Computed values

KHg₂AlS₄ [I222, orthorhombic], P = 0.5 GPa | PBEsol | theoretical E_g^dir: 1.804 eV
CdO (cadmium oxide) [Fm3̄m, cubic], +1.2% (001) biaxial strain | PBEsol (remark: without LO-TO splitting) | highest Γ-point phonon frequency: 293 cm⁻¹; vs measured: unstrained CdO (rocksalt, Fm-3m): highest zone-centre phonon = 262 cm⁻¹ (infrared measurements)
Y₂CrN [R3̄m, rhombohedral], +3% (0001) biaxial strain | HSE12s | theoretical band-gap energy: 0.0 eV
Pd6Te3Se [R3] | rev-vdW-DF2 | formation enthalpy: -0.3 eV/atom
InP (indium phosphide) [Cmc2₁, orthorhombic] | AM05 | theoretical band-gap energy: 0.6 eV; vs measured: InP (zincblende, F-43m): band gap = 1.34 eV (298 K, direct)
Ca2PdIn [P4/mmm] | r²SCAN-L | electronic density of states near the Fermi level (within about 0.2 eV): 0.470 states/eV per atom
BaSrCuGa [R3m, rhombohedral] | PET-MAD-S 1.6 (machine-learned potential) | Voigt–Reuss–Hill shear modulus: 7.54 GPa | Hill-averaged Young's modulus: 19.74 GPa | C11: 41.02 GPa | C12: 11.78 GPa | C13: 6.73 GPa | C33: 26.59 GPa
Hf₂S (dihafnium sulfide) [P6₃/mmc, hexagonal], +2.4% (101̄0) biaxial strain | LDA (remark: doubtful) | electronic density of states near the Fermi level (within about 0.2 eV): 0.529 states/eV per atom
Ag₂InSn [Amm2, orthorhombic] | SevenNet-l3i5 (machine-learned potential) | bulk modulus: 58 GPa
Ca3ZnO4 [Pm] | BLYP | electron effective mass: 0.38 mₑ
ZrIrAuIn [F4̄3m, cubic] | HSE06 | bulk modulus: 170 GPa
Rh₂CuAl₄ [P4/mmm, tetragonal] | MS2 (remark: doubtful) | electronic density of states near the Fermi level (within about 0.2 eV): 0.390 states/eV per atom
CdPt5P [P4/mmm] | PBEsol | lowest q = 0 optical phonon frequency ν_opt (minus sign if imaginary): 62.04 cm⁻¹
Sr₂Ir₂InSi [P4mm, tetragonal] | r2SCAN | electronic density of states near the Fermi level (within about 0.2 eV): 0.460 states/eV per atom | Drude plasma energy ħω_p averaged over directions: 3.034 eV | intraband plasma energy for polarisation parallel to the basal plane: 3.043 eV | Drude plasma energy ħω_p along the c axis: 3.015 eV | ⟨ρλ⟩ (orientational average): 23.28 10⁻¹⁶ Ω m² | bulk resistivity × MFP, basal plane: 22.88 10⁻¹⁶ Ω m²
TlInS₂ (thallium indium disulfide) [R3m, rhombohedral] | r2SCAN | average volume per atom: 24 Å^3/atom; vs measured: TlInS2 (P63/mmc): volume = 23.43 Å³/atom (diffraction)
Ta2Cu3IrAl2 [P4mm] | PBEsol (remark: without LO-TO splitting) | highest Γ-point phonon frequency: 334 cm⁻¹
Mg3HgO4 [Imm2] | PET-MAD-S 1.6+D3(BJ) (machine-learned potential) | bulk modulus: 123 GPa
ScAl5N6 [P3m1], +1.5% biaxial strain in the (0001) plane | PBEsol | strain energy: 5.491 meV per atom | average in-plane stress (tensile positive): 5.298 GPa
Sr₄PbS₅ [I4/m, tetragonal] | HSE06 | theoretical band-gap energy: 3.0 eV
Sr₄SbAs [Cmcm, orthorhombic] | LDA | formation enthalpy: -1.0 eV/atom
Cd5HgS4Se2 [P-3m1] | HSE06 (remark: doubtful) | theoretical E_g^dir: 0.420 eV
Al₂ZrN₂ [R3̄m, rhombohedral] | rVV10 | bulk modulus: 158 GPa
Rb₂NaInF₆ [I4/m, tetragonal], +2.4% (110) biaxial strain | HISS+SOC | theoretical band-gap energy: 8.8 eV
Sb2Se5 [C2/c] | PBEsol | formation enthalpy: 0.0 eV/atom